At the vdW-DF-C09 level, Pb substituting for Sb (3-fold site) in SnSb2Se2Te2 (R3m) (12.5% Pb) shows a calculated gap between filled and empty levels of 0.000 eV.

At the PET-MAD-S 1.6 (machine-learned potential) level, the (111) facet of Cu (6.2-Å-thick slab) shows a surface energy of 1.6 J/m². Experimentally, Cu (Fm-3m) has a mean surface energy of 1.65 J/m².

At the SevenNet-l3i5 (machine-learned potential) level, HfTiSiGeO8 (I-4m2) shows a formation energy of -2.7 eV per atom.

According to GGA-PBE, the (010) surface of monoclinic ZrO2 (P21/c) (10.5 Å film) has a surface energy of 2.2 J/m². As measured, ZrO2 (monoclinic, P21/c) has a mean surface energy of 1.9 J/m² (surface enthalpy, derived from experimental data).

According to GGA-PBEsol, the (11-20) surface of Ce2NAs (R-3m) (5.6 Å film) (remark: doubtful) has a density of states within about 0.2 eV of the Fermi level of 3.006 states/eV per atom.

At the GGA-PBE level, neutral antisite As on the Al sublattice in AlBAs₂ (P4̄m2, No. 115) (32-atom supercell, referenced to the pure elements) shows a formation energy of 2.3 eV.

According to MS2, the (010) facet of Ga₄PAs₃ (Cm, No. 8) (6.0-Å-thick slab) (remark: doubtful: it includes the strain energy of another functional's geometry) has a surface energy of 0.8 J/m².

According to MACE-MPA-0 (machine-learned potential), the (001) facet of nickel tin antimonide (Ni₃Sn₂Sb₂) (C2/m, No. 12) (5.1-Å-thick slab) has a surface energy of 0.6 J/m².

At the WC level, a slab model of the (110) surface of titanium hydride (TiH₂) (approx. thickness 8 Å, Lu instead of the outermost Ti) shows a density of states within about 0.2 eV of the Fermi level of 0.466 states/eV per atom.

According to GGA-PBE, a Fe substitutional on Pt (site 1 of 3) in a sheet of Pt₄SSe₇ (substitution level 1/8) has a substitution energy of 0.9 eV.

At the GGA-PBE level, the (112̄0) facet of Hg₂PBr (R3m, No. 160) (6.5-Å-thick slab) shows a mean distance to the nearest neighbour of 2.476 Å, a distance between the film's outermost nuclei of 4.965 Å and a shortest distance between two atoms of 2.403 Å.

According to PET-OMAD-S+D3(BJ) (machine-learned potential), Sn₂GeSe₆ (R3̄, No. 148) has a bulk modulus of 50 GPa.

At the GGA-PBE level, an Al substitutional on Si (site 1 of 3) in GeSi₇ (R3, No. 146) (in-plane biaxial strain of -1.5%, (0001) orientation (pseudocubic {111}), 1-in-28 substitution) shows a density of states within about 0.4 eV of the Fermi level of 0.137 states/eV per atom.

At the MACE-MPA-0 (machine-learned potential) level, a neutral Hf vacancy (next to 3 C and 3 N) in Hf2ZrCN2 (P3m1) (24-atom cell, from the pure elements) shows a formation energy of 4.8 eV.

According to r²SCAN, an In substitutional on Li in lithium calcium phosphide (LiCaP) (P31m, No. 157) (substitution level 1/9) has a lattice constant a of 6.993 Å, a lattice constant c of 4.182 Å, a mean distance from the doped site to its 12 nearest neighbours of 3.106 Å and a change in volume per atom of 2.793 %.

According to rev-vdW-DF2, Ta₂W₂Ge₃Si₅ (Pm, No. 6) has a density of states within about 0.4 eV of the Fermi level of 0.253 states/eV per atom.

At the r²SCAN level, indium gallium aluminum phosphide (InGa₃AlP₅) (R3m, No. 160) shows a formation energy of -0.5 eV per atom.

At the GGA-PBE level, scandium indium oxide (ScIn₃O₆) (R3, No. 146) (remark: doubtful) shows a hole mass (harmonic mean over directions) of 2.012 m_e.

According to Stillinger-Weber (force field), Cd₅HgS₃Se₃ (Pm, No. 6) has a bulk modulus of 58 GPa.

According to PBE+D3, a sheet of InGaSSe (R3m) (3 layers) (remark: doubtful) has a hole mass (harmonic mean over directions) of 2.957 m_e.

At the PBEsol+D3 level, the (110) surface of zinc-blende ZnS (F-43m) (7.6 Å film) shows an ionization potential of 6.1 eV. Experimentally, the (110) surface of ZnS (F-43m) has an ionisation energy of 7.5 eV ((110) face, photoemission).

At the GGA-PBEsol level, a 2D form of 3R-NbS₂ (4L) shows a calculated band gap of 0.0 eV. Experiment gives bulk NbS2 (phase not stated) a band gap of 0 eV (a metal, no gap).

At the r²SCAN level, the Ag-Au-Cu-In compound AgAuCu₂In₈ (P422, No. 89) shows a formation energy of -0.1 eV per atom.

At the GGA-PBEsol level, niobium indium nitride (NbIn₃N₄) (Pm3̄m, No. 221) shows a density of states within about 0.4 eV of the Fermi level of 0.377 states/eV per atom, a shear modulus (Hill average) of 74.49 GPa, a Young's modulus (Hill average) of 198.2 GPa, a highest zone-centre vibration of the computed cell of 492.9 cm⁻¹ and an energy of mixing from InN and NbN in the Fm-3m structure of 238.6 meV/atom.